- Heusler FeRu2Sn: PBEsol DOS within ~0.2 eV of EF 0.604 states/eV per atom, Fermi velocity averaged over the Fermi surface 3.540 10⁵ m/s, DOS spin polarization near EF 57.24 %, maximum local spin moment 3.032 Bohr magnetons [expt.: ordered moment = 3.16 μB (for Fe, at 15 K, by neutron diffraction, on a powder)]
- SSb4SeTe4 (#6), 2D sheet, 1L: HSE06 (remark: doubtful) CBM depth below vacuum 4.18 eV
- RhRu (#12), (001) face, 9.2 Å thick: PBE electron work function 4.64 eV
- Mg3Sn (P63/mmc), (0001) surface, 5.1 Å film: LDA DOS within ~0.2 eV of EF 0.540 states/eV per atom